Calculated properties

WC run on ordered Hf0.5Ti0.5O2 (space group P-4m2) (remark: doubtful: it includes the strain energy of another functional's geometry) finished: formation energy = -3.37 eV/atom [experimental value: HfTiO4 (orthorhombic alpha-PbO2 type, disordered, Pbcn): formation enthalpy = -2034 kJ/mol (powder, 298 K, oxide-melt solution calorimetry with tabulated oxide enthalpies)]
HSE06 run on PtVSSe3 (space group P3m1), +1.5% shear deformation between [1-100] and [0001] finished: magnetic moment = 0.24 μB/atom
mBJ run on BaNCOCl (space group P21/m) (remark: doubtful) finished: hole mass (harmonic mean over directions) = 6.668 m_e
LDA run on ordered Cd0.6Zn0.4O (space group I4/mmm), lattice parameters set to Mg3Zn2O5 values (remark: doubtful: the gap is so narrow that the bands may be crossed or inverted) finished: calculated band gap = 0.09 eV [experimental value: Cd0.6Zn0.4O (alloy, Fm-3m): optical gap = 3.0 eV (film, Transmission and reflection)]